Computed values

With DFT-r2SCAN, we obtain for the random-alloy phase of Co₂Fe₀.₇₅Mn₀.₂₅Al in Fm3̄m a volume of 11.3 Å³/atom. With DFT-r2SCAN, we obtain for pyrite iridium oxide a volume of 9.7 Å³/atom. In experiments on IrO2 (P42/mnm), the volume is 10.68 Å³/atom (diffraction). Calculations on a random alloy of Ti2.5V2.5Te4 in I4/m with DFT-r2SCAN yield a volume of 22.6 Å³/atom. Calculations on a random alloy of Cu2ZnSi0.083Ge0.917Te4 in I-42m with r²SCAN+rVV10 yield a volume of 26.7 Å³/atom.